First-principles data

Crystal, Space group, Case, measured, Theory, Remark, Result
Cl6KV, F-43m, -, -, EV93, doubtful, average high-frequency dielectric constant 3.471; long-wavelength index of refraction (isotropic average) 1.863
BiKSr, P4/nmm, -, -, DD-RSH-CAM, -, theoretical electronic band gap 1.4 eV
C2H3AgClN, P21/m, pressurized to 1.5 GPa, -, r2SCAN+D3(BJ), without LO-TO splitting, maximum zone-center phonon frequency (no LO-TO splitting) 3125 cm^-1
rocksalt OSr, -, +1.5% [001] uniaxial strain, -, mBEEF, -, total energy per atom referenced to zero strain 1.293 meV atom⁻¹; uniaxial stress (tension positive) 1.966 GPa
AsB6P2Sb3, P3m1, -0.8% isotropic strain within the (10-10) plane, -, DFT-HSE06, -, mean atomic volume 15 Å³/atom
Au6Nb2Ta, R-3m, pressurized to 4 GPa, -, DFT-HSE06, -, density of states N(E) averaged over approximately E_F ± 0.2 eV 0.212 states/eV per atom
Pd5Ti3, P4/mmm, -0.8% isotropic strain within the (110) plane, -, HSE12s, -, theoretical electronic band gap 0.0 eV
KLiSSe4, I-4, -, -, DFT-PBEsol, -, lowest zone-centre optic mode frequency (negative when imaginary) -50.92 cm^-1
chalcopyrite MgP2Si, -, -, "band gap = 2.34 eV (chalcopyrite, UV-vis-NIR transmittance)", DSH, -, theoretical lowest direct band-gap energy E_dir 2.202 eV
BiCa3N, P63/mmc, same cell size and shape as Ca3NSb, -, DFT-HSE06, -, theoretical lowest direct band-gap energy E_dir 0.990 eV
greenockite (CdS), -, +1% [0001] uniaxial strain, unstrained CdS (P63mc): volume = 25.12 Å³/atom (diffraction), DFT-r2SCAN, -, mean atomic volume 25 Å³/atom
Si3As4, Fd-3m, -, -, DFT-PBEsol, -, density of states N(E) averaged over approximately E_F ± 0.4 eV 0.437 states/eV per atom
Na2PtSe2, Cmc21, -, -, AK13, -, theoretical lowest direct band-gap energy E_dir 2.127 eV
CaAuAs, P-6m2, -, -, DFT-PBEsol, -, density of states N(E) averaged over approximately E_F ± 0.2 eV 0.293 states/eV per atom; average Fermi velocity 4.609 10⁵ m/s; energy relative to the P63mc phase 37.58 meV atom⁻¹
Sn2As2STe4, P-3m1, -, -, DFT (LDA), -, B_0 48 GPa
AgAl7, Fm-3m, -, -, DFT-HSE06, doubtful: it includes the strain energy of another functional's geometry, formation energy per atom 0.0 eV atom⁻¹